DFT results

K2HgSeTe (P2_1/m, monoclinic), antimony substituting for selenium, 1 out of 6 by DD-r²SCANH => computed maximum bandgap in the neighbourhood of the Fermi energy 1.897 eV, computed occupied-unoccupied gap 1.897 eV, total spin magnetic moment of the cell 1 μB, largest on-site spin moment 0.538 μB
Mg3CdZn2O6 (C222, orthorhombic), neutral fluorine interstitial, 24-site supercell by GGA-PBEsol => computed maximum bandgap in the neighbourhood of the Fermi energy 1.637 eV, computed occupied-unoccupied gap 0.000 eV
K2HgGeSe4 (I-42m, tetragonal) by TASK => computed maximum bandgap in the neighbourhood of the Fermi energy 2.353 eV, computed occupied-unoccupied gap 2.353 eV
Bi3Te2S (P-3m1, trigonal) by revM11 (remark: doubtful) => computed maximum bandgap in the neighbourhood of the Fermi energy 2.762 eV, computed occupied-unoccupied gap 2.762 eV
Y2ZnGeN4 (Pm), C substituting for N (next to 2 Ge), 1 in 16 by B3PW91 => computed maximum bandgap in the neighbourhood of the Fermi energy 2.206 eV, computed occupied-unoccupied gap 2.206 eV, total spin magnetic moment of the cell 1 μB, largest on-site spin moment 0.375 μB
SrGeN2 (P21/c), neutral O interstitial, 32-atom cell by HSE => computed maximum bandgap in the neighbourhood of the Fermi energy 3.769 eV, computed occupied-unoccupied gap 3.769 eV
Ge2TeS2 (Cc), neutral S-on-Te antisite, 30-atom cell by r²SCAN => computed maximum bandgap in the neighbourhood of the Fermi energy 1.761 eV, computed occupied-unoccupied gap 1.761 eV
ordered In0.25Ga0.75As (P3m1, trigonal), neutral vacant indium site, 32-site supercell by r²SCAN (remark: doubtful) => computed maximum bandgap in the neighbourhood of the Fermi energy 0.308 eV [experiment: In0.25Ga0.75As (alloy, F-43m): band gap = 1.18 eV (film, strained on GaAs, optical measurement)]
ordered Hf0.8Zr0.2S2 (C2/m, monoclinic) by r²SCAN+D3(BJ) => computed maximum bandgap in the neighbourhood of the Fermi energy 1.279 eV, computed occupied-unoccupied gap 1.279 eV
MnZnCr4S8 (I-4m2, tetragonal) by HSE => computed maximum bandgap in the neighbourhood of the Fermi energy 1.891 eV, computed occupied-unoccupied gap 1.891 eV, largest on-site spin moment 4.396 μB
ordered Cd0.75Zn0.25S0.25Te0.75 (R3m, rhombohedral), neutral tellurium interstitial, 32-site supercell by GGA-PBEsol => computed maximum bandgap in the neighbourhood of the Fermi energy 0.577 eV, computed occupied-unoccupied gap 0.577 eV
Rh2O3(II)-type Fe2O3, silicon substituting for oxygen (site 1 of 2), 1 out of 24 by HSE => computed maximum bandgap in the neighbourhood of the Fermi energy 0.438 eV, computed occupied-unoccupied gap 0.438 eV, total spin magnetic moment of the cell 70 μB, largest on-site spin moment 4.095 μB [experiment: undoped Fe2O3 (α, R-3c): band gap = 2.2 eV (pure)]
MgBi4O8 (P-1, triclinic) by CAM-B3LYP => computed maximum bandgap in the neighbourhood of the Fermi energy 4.386 eV, computed occupied-unoccupied gap 4.386 eV
orthorhombic BeSiN2 (Pna21), Se substituting for Be, 6.25% Se by HSE => computed maximum bandgap in the neighbourhood of the Fermi energy 3.234 eV, computed occupied-unoccupied gap 3.234 eV
β-BiTaO4, ruthenium substituting for bismuth (site 2 of 2), 1 out of 4 by HSE => computed maximum bandgap in the neighbourhood of the Fermi energy 2.374 eV, computed occupied-unoccupied gap 2.374 eV, total spin magnetic moment of the cell 3 μB, largest on-site spin moment 1.941 μB [experiment: undoped BiTaO4 (P-1): band gap = 3.06 eV (powder, UV-vis diffuse reflectance)]
B5N4P (Imm2), O substituting for N (site 2 of 2), 1 in 20 by HSE => computed maximum bandgap in the neighbourhood of the Fermi energy 1.047 eV, computed occupied-unoccupied gap 0.000 eV
TaNbO5 (P2_1/m, monoclinic), nitrogen substituting for oxygen (next to 3 Nb), N doping level: 5% by r²SCAN => computed maximum bandgap in the neighbourhood of the Fermi energy 0.736 eV, computed occupied-unoccupied gap 0.736 eV
SrPbCdO2Cl2 (Cm, monoclinic), bromine substituting for chlorine (next to 2 Cd and 2 Sr), 1 out of 8 by HISS => computed maximum bandgap in the neighbourhood of the Fermi energy 4.467 eV, computed occupied-unoccupied gap 4.467 eV
monoclinic LaTaO4 (P2_1/c, monoclinic), tin substituting for tantalum, 1 out of 4 by DFT-LDA => computed maximum bandgap in the neighbourhood of the Fermi energy 3.609 eV, computed occupied-unoccupied gap 0.000 eV
Al3As2Sb (Pm, monoclinic), neutral vacant arsenic site (site 1 of 4), 48-site supercell by DD-RSH-CAM (remark: doubtful) => computed maximum bandgap in the neighbourhood of the Fermi energy 0.340 eV, computed occupied-unoccupied gap 0.340 eV, total spin magnetic moment of the cell 1 μB
BiTlF6 (R-3) by DD-RSH-CAM => computed maximum bandgap in the neighbourhood of the Fermi energy 5.866 eV, computed occupied-unoccupied gap 5.866 eV
Y2NCl3 (Pbcn, orthorhombic) by vdW-DF-cx => computed maximum bandgap in the neighbourhood of the Fermi energy 3.632 eV, computed occupied-unoccupied gap 3.632 eV
Y2Se2Te (Immm, orthorhombic), iodine substituting for tellurium, 1 out of 7 by HSE => computed maximum bandgap in the neighbourhood of the Fermi energy 2.158 eV, computed occupied-unoccupied gap 0.000 eV
orthorhombic Cd2SnO4 by evGW0@r²SCAN => computed maximum bandgap in the neighbourhood of the Fermi energy 1.698 eV, computed occupied-unoccupied gap 1.698 eV